DFT results

formula	space group	system	theory	remark	result	experimental value
Y2SbBi	R-3m	-	DFT (PBE)	-	density of states within about 0.2 eV of the Fermi level 0.154 states/eV per atom; mean Fermi velocity 7.482 10⁵ m/s	-
Fe3Co3Zn2C2	P4mm	-	r2SCAN meta-GGA	-	density of states within about 0.2 eV of the Fermi level 0.654 states/eV per atom; spin polarisation near the Fermi level -44.95 %; largest spin moment on one atom 2.237 μB	-
Ru2CoNi	P3m1	fixed Ru2IrNi cell	DFT (PBE)	-	density of states within about 0.2 eV of the Fermi level 1.293 states/eV per atom; spin polarisation near the Fermi level -26.68 %; largest spin moment on one atom 1.675 μB; Drude plasma energy (mean over directions) 5.424 eV; Drude plasma energy (in the basal plane) 5.578 eV; Drude plasma energy (along c) 5.103 eV	-
W3Mo	P2/m	-	DFT (PBEsol)	-	density of states within about 0.2 eV of the Fermi level 0.493 states/eV per atom	-
B1 TiC	-	+2% uniaxial deformation along [001], cell otherwise fixed	DFT (PBEsol)	-	density of states within about 0.2 eV of the Fermi level 0.153 states/eV per atom; mean Fermi velocity 5.607 10⁵ m/s; energy relative to the unstrained cell 5.472 meV/atom; uniaxial stress, positive in tension 9.987 GPa	-
GeSi4C	P3m1	+1% biaxial strain in the (0001) plane	GFN1-xTB (tight binding)	-	density of states within about 0.2 eV of the Fermi level 0.038 states/eV per atom; energy relative to the unstrained cell 1.723 meV/atom; mean in-plane stress, positive in tension 1.604 GPa	-
Sr2HfSnSe6	P4/mmm	at 2.5 GPa	DFT (PBEsol)	-	density of states within about 0.2 eV of the Fermi level 0.351 states/eV per atom	-
Sn3Si	R3m	-	DFT (PBE)	doubtful	density of states within about 0.2 eV of the Fermi level 0.083 states/eV per atom	-
Mo3CrN4	P-3m1	-1.6% strain applied along the [1-100] axis	PBE+rVV10L	-	density of states within about 0.2 eV of the Fermi level 0.569 states/eV per atom	-
Pd3TeSe5	P3m1	-	optB88-vdW	-	density of states within about 0.2 eV of the Fermi level 0.437 states/eV per atom	-
Sc2AgTiN4	P-6m2	-	DFT (PBE)	-	density of states within about 0.2 eV of the Fermi level 0.192 states/eV per atom	-
orthorhombic NiGe	Pnma	+1.6% biaxial strain in the (010) plane, other dimensions held	DFT (PBE)	-	density of states within about 0.2 eV of the Fermi level 0.320 states/eV per atom; mean in-plane stress, positive in tension 4.306 GPa	-
CuBr2	P-3m1	-	DFT-LDA	-	density of states within about 0.2 eV of the Fermi level 1.260 states/eV per atom; mean Fermi velocity 1.747 10⁵ m/s; spin polarisation near the Fermi level -55.11 %; largest spin moment on one atom 0.401 μB	CuBr2 (C2/m): ordered moment = 0.39 μB (for Cu, 1.8 K, neutron powder diffraction)
CuFeP	P-62m	6 GPa	DFT (PBEsol)	-	density of states within about 0.2 eV of the Fermi level 0.596 states/eV per atom; spin polarisation near the Fermi level -2.63 %; largest spin moment on one atom 1.750 μB	-
EuGe2	P6/mmm	-	DFT-LDA	doubtful	density of states within about 0.2 eV of the Fermi level 0.764 states/eV per atom; spin polarisation near the Fermi level 47.81 %	-
Pt6GeSi2	P31m	-	MS2	doubtful	density of states within about 0.2 eV of the Fermi level 0.178 states/eV per atom	-